Calculated properties

CdAl2B6 in P6/mmm was studied in r2SCAN meta-GGA, where its density equals 4.552 g/cm³, its mean distance to the nearest neighbour equals 1.959 Å, its lattice constant a equals 5.330 Å, its lattice constant c equals 3.429 Å and its mean distance from the Cd site to its 12 nearest neighbours equals 2.495 Å.
Within DFT (PBEsol), PdNi3Sn3 in Cm is found to have a density of states within about 0.2 eV of the Fermi level of 0.548 states/eV per atom.
Within r2SCAN meta-GGA, Sr2FeAsO6 in I4/m (spins ferromagnetic) (remark: doubtful: it includes the strain energy of another functional's geometry) is found to have an energy of formation of -2.34 eV per atom.
Mn3GaVSe8 in R3m was studied in MACE-MPA-0 (machine-learned potential), where its lowest optical phonon at the zone centre (negative if imaginary) equals 70.50 cm⁻¹.
Within vdW-DF-cx, Ti2Ir5Mn in Amm2 is found to have a density of states within about 0.2 eV of the Fermi level of 0.835 states/eV per atom, a spin polarisation near the Fermi level of -6.04 % and a largest spin moment on one atom of 2.903 μB.
Within DFT (PBEsol), CrCo5 in Cmmm (remark: doubtful) is found to have a lattice constant a of 3.449 Å, a lattice constant b of 10.34 Å, a lattice constant c of 3.459 Å, a density of 9.338 g/cm³, a mean distance to the nearest neighbour of 2.430 Å and a shortest distance from Co to another atom of 2.428 Å.
Ru4Pt in Immm was studied in vdW-DF-cx, where its computed band gap equals 0.00 eV.
NbSn2Se2Te4 in P3m1 was studied in r²SCAN+rVV10, where its density of states within about 0.2 eV of the Fermi level equals 0.732 states/eV per atom.
CS2 in Cmce (-0.8% biaxial strain in the (001) plane) was studied in rVV10, where its volume equals 24.5 Å³ per atom.
Within M06-2X, Cu3NO3Se in R3c is found to have a computed smallest direct gap of 5.197 eV.
Within RPA@r²SCAN, LiTiIrSn in F-43m (remark: doubtful: it includes the strain energy of another functional's geometry) is found to have an energy of formation of -0.74 eV per atom.
When Ba3SnO (Pm-3m) at ambient pressure is measured, the volume is 32.34 Å³/atom (diffraction). Within PBEsol+D3(BJ), antiperovskite Ba3SnO in Pm-3m (at 6 GPa) is found to have a volume of 27.3 Å³ per atom.
Within r²SCANh, HoSCl in Pmmn (at 8 GPa) is found to have a computed band gap of 2.44 eV.
In the lab, Au5Sn (R32) shows a volume of 17.88 Å³/atom (diffraction). Within r2SCAN meta-GGA, Au5Sn in P2/m is found to have a volume of 18.4 Å³ per atom.
Within BEEF-vdW, Er2SbSe in R-3m is found to have a density of states within about 0.2 eV of the Fermi level of 2.576 states/eV per atom, a mean Fermi velocity of 0.475 10⁵ m/s, a spin polarisation near the Fermi level of -95.51 % and a largest spin moment on one atom of 2.394 μB.
Within HSE06 hybrid DFT, RuPdSb in F-43m is found to have a bulk modulus of 169 GPa.
Within v2-sregTM, CoAu2Al2 in I4/mmm (on the lattice of CoCu2Al2) is found to have a density of states within about 0.2 eV of the Fermi level of 0.456 states/eV per atom, a spin polarisation near the Fermi level of -25.17 % and a largest spin moment on one atom of 1.595 μB.
Within PET-MAD-S 1.6 (machine-learned potential), ordered Sn0.25Ge0.125Si0.625 in Imm2 is found to have a volume of 24.0 Å³ per atom.
C34H44 in P-1 (at 4.5 GPa) was studied in HSE06+D3, where its computed smallest direct gap equals 1.844 eV.
CuGa4AlTe8 in P-42m was studied in evGW0@r²SCAN (remark: doubtful), where its computed smallest direct gap equals 0.790 eV.
Mg2SnZnO4 in P2/m was studied in r2SCAN meta-GGA (remark: doubtful), where its hole mass (harmonic mean over directions) equals 1.321 m_e.
Al6Si5 in R-3c was studied in MN12-SX, where its computed band gap equals 1.08 eV.
Within r2SCAN meta-GGA, Y2C3N6 in R-3c (+2.4% biaxial strain in the (0001) plane) is found to have a computed band gap of 4.40 eV.
Within r2SCAN meta-GGA, Co7Ni3 in C2/m is found to have a net moment of 1.48 μB per atom.